First-principles data

Al8Se7S (Pm), Sb substituting for Se (site 5 of 7), 1 in 14 by rSCAN (remark: doubtful: it includes the strain energy of another functional's geometry) => substitution energy E_sub 2.99 eV
NbW3Se8 (Pmm2, No. 25), neutral Nb-on-Se antisite defect (site 2 of 4), 24-site supercell by PBE+D3(BJ) => electronic density of states near the Fermi level (within about 0.4 eV) 0.191 states/eV per atom
GeSi3C3Sn (P3m1, No. 156), N incorporated on the C sublattice (next to 4 Si), 16.7% N-doped by DFT-PBE => electronic density of states near the Fermi level (within about 0.4 eV) 0.171 states/eV per atom
Ca4HfSn3O12 (P-1, No. 2) by DFT (LDA) => mean separation ⟨d⟩ between hafnium and its 6 closest neighbors 2.051 angstrom
CaMn2Sb2 (P-3m1), Bi substituting for Sb, 1 in 12 by DFT-PBEsol => total magnetic moment per cell 0.000 μB, maximum local spin moment 4.231 μB
TiIrSi2 (P21/m), (010) surface, 8.0 Å film by DFT-r2SCAN => electronic density of states near the Fermi level (within about 0.2 eV) 0.579 states/eV per atom
TiO2(B) (C2/m) by SevenNet-0 (machine-learned potential) => average volume per atom 12.2 Å³/atom [expt.: TiO2 (P42/mnm): volume 10.39 Å³/atom (diffraction)]
Si2N2O (Cmc21), neutral Cu interstitial, 30-atom cell by DFT-PBEsol => total magnetic moment per cell 0.925 μB, maximum local spin moment 0.257 μB
D03 Fe3Co, (110)-oriented surface, d_slab = 4.0 Å by DFT-PBE => specific surface energy 2.34 J/m²
Ga2Al3Sb5 (Cm), neutral Sb vacancy (site 4 of 5), 30-atom cell, from the pure elements by DFT-PBE (remark: doubtful) => defect formation enthalpy ΔHf 3.18 eV
LiSrTiH6 (F-43m, No. 216), Zn incorporated on the Li sublattice, 1 out of 4 by DFT-r2SCAN => lattice constant a 7.604 angstrom, avg. dopant–NN distance (6 neighbors) 1.846 angstrom, change in cell volume per atom -1.341 %
α-quartz GeO2 (P3_221, No. 154) by DFT-r2SCAN (remark: doubtful: it includes the strain energy of another functional's geometry) => heat of formation -1.75 eV per atom [expt.: formation enthalpy -551 kJ/mol (hexagonal, 298 K)]
TiS2 (I4_1/amd, No. 141), neutral missing Ti atom, S-rich limit, 24-atom supercell by DFT-PBE (remark: doubtful: it includes the strain energy of another functional's geometry) => defect formation enthalpy ΔHf 3.36 eV
CdZnO2 (P3m1, No. 156) by DFT-PBE => lattice constant a 3.420 angstrom, unit-cell parameter c 17.22 angstrom
SiGe2C (P-4m2) by DFT (LDA) => electronic density of states near the Fermi level (within about 0.4 eV) 0.060 states/eV per atom, ΔE_mix vs. P-4m2 Ge3C and P-4m2 Si3C 73.21 meV atom⁻¹
V2CoNiSi2 (R3m), neutral Si vacancy (next to 3 Co and 1 Ni), 24-atom cell by DFT-PBEsol => avg. 1NN radial relaxation around the defect (+ outward, − inward) 0.033 angstrom, max. displacement of host atoms 0.067 angstrom